Simulation summary

Q: What does PBE give for Hf2TiC3 (No. 139)?
A: The cell volume per atom is 11.8 Å3/atom.

Task: estimate the PBEsol result for Mn3Co3GaPb (No. 99).
Answer: cell volume per atom 13.0 Å3/atom

Task: estimate the MACE-MPA-0 (machine-learned potential) result for InGa2AlSb4 (No. 160) (uniaxially strained by -1% along [11-20]).
Answer: cell volume per atom 31.2 Å3/atom

Task: estimate the PET-OMat-S (machine-learned potential) result for LaZn2Pt3 (Cmmm) (-0.8% uniaxial strain along [010]).
Answer: cell volume per atom 18.5 Å3/atom

Task: estimate the SCAN result for TiNb5N6 (No. 65).
Answer: cell volume per atom 10.8 Å3/atom

Q: What does PBEsol give for rock-salt NaCl?
A: The cell volume per atom is 21.9 Å3/atom.
Experiment gives it a volume of 22.43 Å³/atom (diffraction).

Task: estimate the PBE result for AgCuO (No. 67) (uniaxially strained by +1% along [001]).
Answer: cell volume per atom 16.1 Å3/atom

Task: estimate the SevenNet-0 (machine-learned potential) result for Ti3Co3Ge2Si (No. 174).
Answer: cell volume per atom 13.6 Å3/atom

Task: estimate the PBE result for ZnGeO3 (No. 15) (uniaxially strained by +3.6% along [001]).
Answer: cell volume per atom 13.5 Å3/atom

Task: estimate the PBEsol result for Hf4AlN3 (No. 194) (ε_biax = +1% in the (0001) plane).
Answer: cell volume per atom 13.5 Å3/atom

Task: estimate the EAM (force field) result for L12 Pd3Au (No. 221) (ε_biax = +2% in the (110) plane).
Answer: cell volume per atom 15.6 Å3/atom

Task: estimate the PBE result for Li2VNbS6 (R-3).
Answer: cell volume per atom 18.1 Å3/atom

Q: What does PBE give for HfTaNb2N4 (P2/m) (at 2.5 GPa)?
A: The cell volume per atom is 10.9 Å3/atom.

Task: estimate the LDA result for Si (No. 206) (ε_biax = -2% in the (001) plane).
Answer: cell volume per atom 17.4 Å3/atom
In experiments on unstrained Si (Ia-3), the volume is 18.26 Å³/atom (diffraction).

Task: estimate the LDA result for BaZnOS (No. 63) (uniaxially strained by -3% along [100]).
Answer: cell volume per atom 18.3 Å3/atom
As measured, unstrained BaZnOS (Cmcm) has a volume of 19.47 Å³/atom (240 K, diffraction).

Task: estimate the SCAN result for Hf5NbN6 (No. 164) (ε_biax = +1% in the (0001) plane).
Answer: cell volume per atom 11.4 Å3/atom

Q: What does PET-OMat-S (machine-learned potential) give for In5GaN6 (No. 156)?
A: The cell volume per atom is 15.4 Å3/atom.

Q: What does PET-MAD-S 1.6 (machine-learned potential) give for Ga3Al5N8 (P3m1) (P3m1 order with 38% unlike pairs)?
A: The cell volume per atom is 10.8 Å3/atom.

Task: estimate the PBEsol result for HfTi2Mo3N6 (No. 156).
Answer: cell volume per atom 10.0 Å3/atom

Q: What does PBEsol give for ScGaAl2N4 (No. 6) (ε_biax = +3% in the (010) plane)?
A: The cell volume per atom is 12.1 Å3/atom.

Q: What does r2SCAN give for KYNiO3 (Imm2)?
A: The cell volume per atom is 12.9 Å3/atom.

Q: What does r2SCAN+rVV10 give for TaMoPt2Se8 (No. 187)?
A: The cell volume per atom is 21.6 Å3/atom.

Task: estimate the MACE-MPA-0 (machine-learned potential) result for ZnV2O6 (No. 5) (ε_biax = +2.25% in the (001) plane).
Answer: cell volume per atom 15.2 Å3/atom

Task: estimate the revPBE result for ZrMoO5 (Pm) (+0.5% biaxial strain in the (010) plane).
Answer: cell volume per atom 14.4 Å3/atom